Simulation summary

K2ZnZrO4 [F-43m] (at 1.5 GPa) was studied in PBEsol+U, where its calculated band gap equals 2.13 eV.
Within PBEsol, Ga2Ni2Sn [P4/mbm] is found to have a DOS within ~0.2 eV of E_F of 0.440 states/eV per atom.
Within GFN1-xTB (tight binding), zinc-blende indium monophosphide [F-43m] is found to have a mean atomic volume of 26.7 Å3/atom. Experiment gives it a volume of 25.41 Å³/atom (diffraction).
Al5B2N7 [R3m] was studied in LDA (remark: doubtful: it includes the strain energy of another functional's geometry), where its formation energy equals -1.46 eV/atom.
Ti2NiAl3 [Pmm2] was studied in MACE-MPA-0 (machine-learned potential), where its formation energy equals -0.42 eV/atom.
Within RPBE+U, CdHgSSe [P3m1] is found to have a lowest zone-center optical phonon frequency (negative if imaginary) of 28.27 cm⁻¹.
Within rigid-ion Morse (force field), BaSrTi2O6 (BST 50/50) [P4/mmm] (+1.5% biaxial strain in the (001) plane) is found to have a mean atomic volume of 12.6 Å3/atom.
Within r²SCAN, chalcopyrite ZnSiP2 [I-42d] is found to have a direction-averaged hole mass m_h (harmonic mean) of 0.284 mₑ. Experiment gives it a hole mass of 0.4 m_e.
Within PBEsol, Cu2CdSnO4 [C2/m] (-3.6% biaxial strain in the (100) plane, other dimensions held) is found to have an average nearest-neighbor distance of 1.885 Å, a distance from tin to the closest atom in its first coordination shell of 2.020 Å and a first-shell Sn bond distance (max.) of 2.088 Å.
TiRu2Cu [P4/mmm] (on the lattice of TiRu2Al) was studied in optB86b-vdW, where its DOS within ~0.2 eV of E_F equals 1.234 states/eV per atom and its average band velocity magnitude at E_F equals 3.154 10⁵ m/s.
Within LDA, Mn2P2O7 [P21/c] (remark: not the ground state) is found to have a formation energy of -2.19 eV/atom.
Within r2SCAN+D3(BJ)-ATM, ordered Sc0.875In0.125N [C2/m] (+1% biaxial strain in the (010) plane, other dimensions held) is found to have a direction-averaged hole mass m_h (harmonic mean) of 0.414 mₑ, a total energy per atom referenced to zero strain of 3.722 meV/atom and a ⟨σ_∥⟩ (tension positive) of 5.106 GPa.
AlB2-type VB2 [P6/mmm] (-1.6% uniaxial strain along [1-100]) was studied in PET-OMat-S (machine-learned potential) (remark: without LO-TO splitting), where its highest phonon wavenumber at q = 0 (without LO–TO splitting) equals 955 cm⁻¹.
VReSTe3 [P3m1] was studied in PBE+D3(BJ), where its crystallographic density D_x equals 8.536 g/cm^3, its average nearest-neighbor distance equals 2.581 Å, its unit-cell parameter a equals 3.389 Å, its length of lattice vector c equals 12.75 Å and its mean bond length between the V site and its 6 nearest neighbours equals 2.515 Å.
InAl2P2Sb [P3m1] was studied in PW91, where its direction-averaged hole mass m_h (harmonic mean) equals 0.224 mₑ.
Within PBEsol, Li2TaNbO6 [C2] (+2% biaxial strain in the (100) plane) is found to have a total energy per atom referenced to zero strain of 3.311 meV/atom and a ⟨σ_∥⟩ (tension positive) of 2.612 GPa.
Si6CSn5 [Cm] (+2.4% uniaxial strain along [100], other dimensions held) was studied in PBE, where its average nearest-neighbor distance equals 2.366 Å, its distance from tin to the closest atom in its first coordination shell equals 2.347 Å and its first-shell Sn bond distance (max.) equals 3.325 Å.
ordered CdS0.5Se0.5 [P-6m2] was studied in SevenNet-0 (machine-learned potential), where its lowest zone-center optical phonon frequency (negative if imaginary) equals 49.39 cm⁻¹.
Within B3LYP, double perovskite MgPb2TeO6 [Fm-3m] (remark: doubtful: the step to a band edge, which was taken from another method's bands, may not hold here) is found to have a calculated direct band gap of 4.686 eV.
Within PBEsol, MnP [Pnma] is found to have a net magnetic moment μ of 0.62 μB/atom. In experiments on it, the saturation moment per atom is 0.65 μB (single crystal, 0 K).
GaAl2As3 [P3m1] was studied in PBEsol+D3, where its mean atomic volume equals 22.6 Å3/atom.
Ti2Ag [I4/mmm] (at 1.5 GPa) was studied in PBEsol, where its DOS within ~0.2 eV of E_F equals 0.724 states/eV per atom and its average band velocity magnitude at E_F equals 3.268 10⁵ m/s.
In2GaP3 [Imm2] (+0.75% uniaxial strain along [100]) was studied in LDA, where its first-shell P bond distance (max.) equals 2.526 Å and its average strain perpendicular to the loading direction equals -0.198 %.
Within SevenNet-l3i5 (machine-learned potential), IrCoSi4 [R-3m] is found to have a single-crystal elastic constant C44 of 35.53 GPa.
Within PBEsol, Ca2HfZrO6 [P4/mmm] (remark: without LO-TO splitting) is found to have a highest phonon wavenumber at q = 0 (without LO–TO splitting) of 832 cm⁻¹.
Within r²SCAN, Ba2ZnGeO5 [Pmm2] is found to have a DOS within ~0.2 eV of E_F of 0.099 states/eV per atom.
ordered Sc0.75In0.25N [Pm-3m] (-1.6% biaxial strain in the (001) plane) was studied in WC, where its calculated direct band gap equals 0.564 eV.
ordered InSe0.625S0.375 [Pm] was studied in HSE06@PBE, where its calculated band gap equals 1.18 eV.
A 2D form of ZrSnS4 was studied in PBE, where its direction-averaged hole mass m_h (harmonic mean) equals 0.343 mₑ.
Ti2CuAl3 [Cm] (-0.75% biaxial strain in the (010) plane) was studied in MACE-MPA-0 (machine-learned potential), where its mean atomic volume equals 15.2 Å3/atom.
Within r²SCAN, B2 AuZn (at 15 GPa) is found to have a mean atomic volume of 14.4 Å3/atom. Experiment gives AuZn (Pm-3m) at ambient pressure a volume of 16.23 Å³/atom (diffraction).
AlBa2NbO6 [P4/mmm] was studied in PBEsol (remark: doubtful), where its direction-averaged hole mass m_h (harmonic mean) equals 1.454 mₑ.